Simulation summary

At the MEAM (force field) level, FePd [#187] shows a Voigt–Reuss–Hill shear modulus of 44.55 GPa, a Young's modulus (Voigt–Reuss–Hill average) of 123.0 GPa, an elastic constant C11 of 280.8 GPa, an elastic constant C12 of 162.0 GPa, an elastic constant C13 of 125.0 GPa and an elastic constant C33 of 201.4 GPa. According to PBE+D3(BJ), a sheet of Mg2BrCl3 [C2/m] (2 layers) has a CBM depth below vacuum of 2.4 eV. At the PBEsol level, vacancy-ordered double perovskite Cs2SnCl6 [#225] shows a cell volume per atom of 31 Å³/atom. Measurements on Cs2SnCl6 (Fm-3m) find a volume of 30.77 Å³/atom (diffraction). At the PBE level, GaAlNP(11-20) surface [#160] (8.7 Å film) shows a valence band maximum below the vacuum level of 4.6 eV. At the r2SCAN+rVV10 level, a two-dimensional structure of Tl2O [#166] (2 layers) shows a valence band maximum below the vacuum level of 5.0 eV. According to PBE, Ge substituting for Al (6-fold site) in Ga2Al2SiO8 [Cm] (1 in 4) has a length of lattice vector a of 12.47 angstrom, a unit-cell edge length b of 2.960 angstrom, a lattice parameter c of 9.380 angstrom, an average nearest-neighbor distance at the 6-coordinate dopant site of 2.071 angstrom and a volume change per atom of 3.625 %. At the MACE-MPA-0 (machine-learned potential) level, the (110) surface of ScInN2 [P4/mmm] (6.9 Å film) shows a surface energy per unit area of 1.0 J/m^2. At the PBEsol level, Ag3O4(010) surface [#14] (13.8 Å film) shows a work function φ of 6.1 eV. According to PBEsol, ZrTaC2(11-20) surface [#166] (4.8 Å film) has a surface energy per unit area of 3.7 J/m^2. According to PBEsol, Ti2CO(10-10) surface [#166] (4.3 Å film) has an average nearest-neighbor distance ⟨dNN⟩ of 1.982 angstrom, a height difference between the highest and lowest nuclei in the film of 4.336 angstrom and a minimum atomic pair distance r_min of 1.898 angstrom. According to HSE06@PBE, PbZrS3 [#62] has a theoretical energy band gap of 1.9 eV. According to PET-MAD-S 1.6 (machine-learned potential), Ge(0001) surface [#194] (12.0 Å film) has a surface energy per unit area of 0.4 J/m^2. Experimentally, Ge (Fd-3m) has a surface energy of 1.06 J/m² ({111} implied).